Simulation summary

- Al2Tl2SSe3 (P3m1): HSEsol volume 22.3 Å³ per atom
- Ga2AlInAs4 (Amm2): r2SCAN+D4 volume 23.9 Å³ per atom
- Mg2Ba3As4 (C2/m), at 4.5 GPa: PET-OMAD-S+D3(BJ) (machine-learned potential) volume 25.2 Å³ per atom
- Cr5Te (Cmmm), at 8 GPa: optB88-vdW volume 12.6 Å³ per atom
- CdY2Ag (P4/mmm), +1.2% biaxial strain in the (001) plane: MACE-MPA-0 (machine-learned potential) volume 25.6 Å³ per atom
- Au4Sc (I4/m): DFT (r2SCAN) volume 17.7 Å³ per atom
- hexagonal diamond elemental tin (P63/mmc): GFN1-xTB (tight binding) volume 34.5 Å³ per atom; vs experiment: Sn (I41/amd): volume 27.06 Å³/atom (298 K, diffraction)
- W3Ta2C5 (Amm2): DFT (r2SCAN) volume 10.8 Å³ per atom